[SCAN] Fe in Fm-3m (remark: doubtful): volume per atom = 12.1 Å³ per atom; vs experimental value: volume 11.58 Å³/atom (diffraction)
[DFT (LDA)] Li3Cd in Fm-3m, -1.5% uniaxial strain along [111]: volume per atom = 16.2 Å³ per atom